Computed values

1. ErPt₂ in Fd3̄m: PBEsol (remark: not the ground state) a-axis length 7.581 angstrom; vs experiment: a = 7.575 Å (diffraction)